Simulation summary

With r²SCAN+rVV10, we obtain for CdBe2S3 [Cmc2_1] a shear modulus of 43 GPa and an E of 110 GPa.
With r2SCAN meta-GGA, we obtain for Ti3SnO [Cmcm] a shear modulus of 48 GPa and an E of 130 GPa.
Calculations on 9R-BaSiO3 with r2SCAN meta-GGA yield a shear modulus of 95 GPa and an E of 236 GPa.
Calculations on Zn2VO4 [Imma] with r2SCAN meta-GGA yield a shear modulus of 61 GPa and an E of 166 GPa.
With r2SCAN meta-GGA, we obtain for MnTi2O6 [Pnnm] a shear modulus of 123 GPa and an E of 313 GPa.
With r2SCAN meta-GGA, we obtain for Ni5Ge3 [R-3m] a shear modulus of 19 GPa and an E of 54 GPa.
Calculations on MgAu2InSn2 [P-4m2] with r2SCAN meta-GGA yield a shear modulus of 28 GPa and an E of 75 GPa.
When CuAl (C2/m) is measured, the Young's modulus is 155 GPa. Calculations on η2-CuAl with r2SCAN meta-GGA yield a shear modulus of 79 GPa and an E of 196 GPa.
Calculations on Li10Ba5Ge4SiO20 [I-4] with r2SCAN meta-GGA yield a shear modulus of 35 GPa and an E of 91 GPa.
With DFT (PBEsol), we obtain for TlNbO3 [Fd-3m] a shear modulus of 78 GPa and an E of 196 GPa.
With r2SCAN meta-GGA, we obtain for KThAsSe [R3m] a shear modulus of 24 GPa and an E of 60 GPa.
With r2SCAN meta-GGA, we obtain for pyrochlore Lu2V2O7 [Fd-3m] a shear modulus of 99 GPa and an E of 258 GPa.